## ordered In₀.₆Al₀.₄N (I4̄m2)
HSE results
calculated smallest direct gap: 1.527 eV
experimental value: In0.6Al0.4N (alloy, P63mc): optical gap = 2.3 eV (film, 298 K, apparent gap, high residual carrier concentration, optical transmittance)

## PbGe₅ (P6₃mc)
PET-OMAD-S (machine-learned potential) results
energy of formation: 0.14 eV/atom

## ordered ZrSe₀.₂₅S₀.₇₅ (I4mm)
GFN1-xTB (tight binding) results
calculated band gap: 0.00 eV

## LiKCsP (R3m)
PET-OMat-S (machine-learned potential) results
volume: 38.5 Å³/atom

## CuCd₅ (P4/mmm), lattice fixed to that of Au₅Cu
r²SCAN results
lowest optical phonon at the zone centre (negative if imaginary): 52.27 cm⁻¹

## VYS₄ (P1̄), under an applied pressure of 3 GPa
HSE06+D3 results
calculated smallest direct gap: 2.316 eV

## Cu₃Mg₂S₄Te (R3m), uniaxial [0001] strain of -1.5%
LDA results
volume: 20.0 Å³/atom

## AuLi (I41/amd)
r²SCAN results
density of states within about 0.2 eV of the Fermi level: 0.265 states/eV per atom
mean Fermi velocity: 9.069 10⁵ m/s

## ordered ZnSn₀.₅Si₀.₅As₂ (I4̄)
DD-RSH-CAM+SOC results
calculated smallest direct gap: 1.306 eV

## BeMg₃N₂O (P4/mmm)
GGA-PBEsol results
energy of formation: -1.38 eV/atom

## TiO₂ (titanium dioxide) (Pna2₁), uniaxial [010] strain of +1%
LDA+U results
volume: 24.4 Å³/atom
experimental value: unstrained TiO2 (P42/mnm): volume = 10.40 Å³/atom (diffraction)

## PtPdSi (F-43m)
PBEsol+SOC results
density of states within about 0.2 eV of the Fermi level: 0.473 states/eV per atom

## ordered Cs₀.₅K₀.₅BiO₂ (C2)
HLE16 results
mean electronic relative permittivity: 3.122
long-wavelength refractive index (mean over directions): 1.767

## In₂Zn₃O₆ (R3m), (0001) biaxial strain, ε = +1.5%
GGA-PBEsol results
remark: without LO-TO splitting
top optical phonon: 654 cm-1

## LuNi₂B₂C (lutetium nickel borocarbide) (I4/mmm)
GGA-PBEsol results
density of states within about 0.2 eV of the Fermi level: 0.510 states/eV per atom
Drude plasma energy (mean over directions): 4.661 eV
Drude plasma energy (in the basal plane): 4.706 eV
Drude plasma energy (along c): 4.569 eV
resistivity times mean free path, ρλ (mean over directions): 9.978 10⁻¹⁶ Ω m²
resistivity times mean free path, ρλ (in the basal plane): 10.02 10⁻¹⁶ Ω m²
experimental value: plasma energy = 4 eV (single crystal), plasma energy = 3.3 eV (in the basal plane, at room temperature, by infrared reflectance, on a single crystal), plasma energy = 4 eV (quoted from Bommeli et al. 1997)

## Cd₅PbS₆ (R3)
mBJ results
hole mass (harmonic mean over directions): 1.892 m_e

## Al₄CoRu₂ (R3̄m), uniaxial [112̄0] strain of +2%
PET-OMat-S (machine-learned potential) results
energy relative to the unstrained cell: 3.322 meV/atom
uniaxial stress, positive in tension: 3.727 GPa

## AlZn₂AgTe₄ (I4̄2m)
LDA results
remark: doubtful: it includes the strain energy of another functional's geometry
energy of formation: -0.33 eV/atom

## SnMnAgCuSe₄ (I4̄)
r²SCAN results
energy of formation: -0.47 eV/atom

## ordered Cd₀.₅Zn₀.₅SiAs₂ (I4̄)
HSE results
calculated band gap: 1.66 eV

## SnCaN₂ (P4/nmm)
mBJ results
mean electron mass: 0.29 m_e

## BaSr2Cd2O5 (C2/m)
GGA-PBEsol results
lowest optical phonon at the zone centre (negative if imaginary): -52.39 cm⁻¹
mean electronic relative permittivity: 4.883
long-wavelength refractive index (mean over directions): 2.210

## Mo₇Ge (Pm3̄)
r²SCAN results
volume: 15.5 Å³/atom

## Al₄Pt₅AgLa₂ (Cmmm)
GGA-PBEsol results
remark: doubtful
density of states within about 0.4 eV of the Fermi level: 0.482 states/eV per atom

## HgZnMg₄O₆ (C2/m)
r²SCAN results
energy of formation: -2.19 eV/atom

## SnCGeSi₅ (Pmm2)
HSE results
calculated band gap: 0.00 eV

## PbCs₂Cl₂At₂ (I4/mmm), under an applied pressure of 1.5 GPa
BEEF-vdW results
lowest optical phonon at the zone centre (negative if imaginary): 22.25 cm⁻¹

## ordered Ba₀.₅Sr₀.₅C₂ (P1̄)
LDA results
energy of mixing from BaC2 and SrC2 in the C2/c structure: -0.069 meV/atom

## HgPbSTe (Pmm2), lattice fixed to that of CdHgSTe
r²SCAN results
lowest optical phonon at the zone centre (negative if imaginary): -73.83 cm⁻¹

## WNb₂HfP₄ (Pmm2)
PBEsol+DMFT results
largest lasting moment of a d shell in the paramagnet: 0.115 μB
largest instantaneous moment of a d shell: 1.716 μB
mass enhancement of the quasiparticles: 1.048

## PbFe2S4 (I4/m)
HSE03 results
mean electron mass: 0.63 m_e

## Ta3ZrW2C3 (P3m1)
HSE results
volume: 13.7 Å³/atom